According to rMS-RPBEl, B2Sc3N4P in I-4m2 has a hole mass (harmonic mean over directions) of 0.682 m_e. At the DFT-HSE06 level, CdZn5 in P-62m shows a calculated band gap of 0.00 eV. According to DFT-PBEsol, α-rhombohedral boron ((11-20)-plane biaxial strain: +1.6%) has a calculated band gap of 1.24 eV. Measurements on unstrained B (phase not stated) find a band gap of 1.5 eV (0 K). According to DD-r²SCANH, calcium strontium orthosilicate in Cmcm, No. 63 has a calculated band gap of 7.17 eV. According to LDA (VWN), RhPdIn2 in Fm-3m, No. 225 has a density of states within about 0.2 eV of the Fermi level of 0.540 states/eV per atom and a mean Fermi velocity of 6.481 10⁵ m/s. At the rVV10 level, C10H7F2N3O in P-1 (at 0.5 GPa) shows a volume of 9.6 Å³ per atom. In the lab, C10H7F2N3O (P-1) at ambient pressure shows a volume of 10.66 Å³/atom (294 K, diffraction). According to DFT (LDA), CoPtIr2Ge2Si6 in Pm, No. 6 ((001)-plane biaxial strain: -3%) has a density of states within about 0.4 eV of the Fermi level of 0.298 states/eV per atom. According to BEEF-vdW, Ca2CdZnSe4 in Amm2, No. 38 has an onset of strong absorption (10 per μm) of 2.747 eV, a reflectance at 589 nm of 20.66 %, a refractive index at 589 nm of 2.648, an extinction coefficient at 589 nm of 0.204, a refractive index at 193 nm of 1.502 and an extinction coefficient at 193 nm of 1.490. According to PET-OMat-S (machine-learned potential), PbMgSe2 in P4/mmm, No. 123 (remark: without LO-TO splitting) has a highest zone-center phonon of 126 cm⁻¹. At the DFT-r2SCAN level, Pt5ZnP in P4/mmm, No. 123 (external pressure of 2.5 GPa) shows a volume of 14.9 Å³ per atom. According to DFT-r2SCAN, WPd8 in I4/mmm, No. 139 (cell parameters taken from WRu8) has a density of states within about 0.2 eV of the Fermi level of 0.642 states/eV per atom, a shear modulus (Hill average) of 98.84 GPa, a Young's modulus (Hill average) of 267.3 GPa, an elastic constant C11 of 454.1 GPa, an elastic constant C12 of 181.7 GPa and an elastic constant C13 of 265.1 GPa. At the PET-OMat-S (machine-learned potential) level, Hf2FeSi2 in C2/m (remark: without LO-TO splitting) shows a highest zone-center phonon of 451 cm⁻¹. At the DFT-HSE06 level, CsMnOSe in P4/nmm, No. 129 (remark: not the ground state) shows a magnetic moment of 1.00 μB per atom. According to DFT-PBEsol, Zr5Fe in C2/m, No. 12 has a volume of 20.0 Å³ per atom. According to DFT-PBEsol, BaSrInVO6 in F-43m, No. 216 has an electron effective mass of 2.06 electron masses. According to DFT-r2SCAN, barium tin oxide in R-3m, No. 166 has a bulk modulus of 106 GPa. Measurements on BaSnO3 (cubic, Pm-3m) find a bulk modulus of 146 GPa (ceramic).